crystal & space group & theory & remark & result & experimental value \\
\hline
Ni₃AuN (nickel gold nitride) & Pm3̄m & DFT-r2SCAN & - & largest atomic moment 0.26 μB; magnetisation 0.18 T; size of the spin polarisation at Fermi level 43 %; lead of parallel spins over the best other order 6.2 meV per magnetic atom & - \\
TlNi2Te2 & I4/mmm & r2SCAN+rVV10 & - & largest atomic moment 0.48 μB; magnetisation 0.11 T; size of the spin polarisation at Fermi level 15 %; lead of parallel spins over the best other order 6 meV per magnetic atom & - \\
Mn2Co3Ge & R-3m & DFT-r2SCAN & - & largest atomic moment 3.85 μB; size of the spin polarisation at Fermi level 52 %; lead of parallel spins over the best other order 5 meV per magnetic atom & - \\
K₂IrH₆ (potassium iridium hydride) & Fm3̄m & DFT-r2SCAN & the magnetic order is undecided & largest atomic moment 0.42 μB; magnetisation 0.09 T; lead of parallel spins over the best other order 0.0 meV per magnetic atom & - \\
YCoH₄ (yttrium cobalt hydride) & Cmcm & DFT-r2SCAN & - & largest atomic moment 1.22 μB; magnetisation 0.00 T; lead of parallel spins over the best other order -169 meV per magnetic atom & - \\
triclinic copper(II) tungstate & - & DFT-r2SCAN & - & largest atomic moment 0.68 μB; magnetisation 0.00 T; lead of parallel spins over the best other order -12 meV per magnetic atom & ordered moment 0.67 μB (triclinic cuproscheelite, for Cu) \\
CrTiN₂ (chromium titanium nitride) & R3̄m & DFT-r2SCAN & - & largest atomic moment 2.23 μB; magnetisation 0.65 T; size of the spin polarisation at Fermi level 81 %; lead of parallel spins over the best other order 132 meV per magnetic atom & - \\
Cs₃Mn₂GeCl₉ & P3̄m1 & r2SCAN+rVV10 & - & largest atomic moment 4.40 μB; magnetisation 0.00 T; lead of parallel spins over the best other order -31 meV per magnetic atom & - \\
NaCrTe2 & P-3m1 & r2SCAN+rVV10 & the magnetic order is undecided & largest atomic moment 3.19 μB; magnetisation 0.00 T; lead of parallel spins over the best other order -1 meV per magnetic atom & saturation moment per atom 0.65 μB (single crystal, in a saturating field, 2 K, SQUID magnetometry) \\
Sc₃MnC₄ (scandium manganese carbide) & Immm & DFT-r2SCAN & - & largest atomic moment 2.56 μB; magnetisation 0.00 T; size of the spin polarisation at Fermi level 0.0 %; lead of parallel spins over the best other order -43 meV per magnetic atom & - \\
NiMn₄S₅ (nickel manganese sulfide) & I4/m & r2SCAN+rVV10 & - & largest atomic moment 4.23 μB; magnetisation 0.00 T; lead of parallel spins over the best other order -88 meV per magnetic atom & - \\
Ca₄Al₄Si₄H₃ & P3m1 & DFT-r2SCAN & - & largest atomic moment 0.06 μB; magnetisation 0.04 T; size of the spin polarisation at Fermi level 1 % & - \\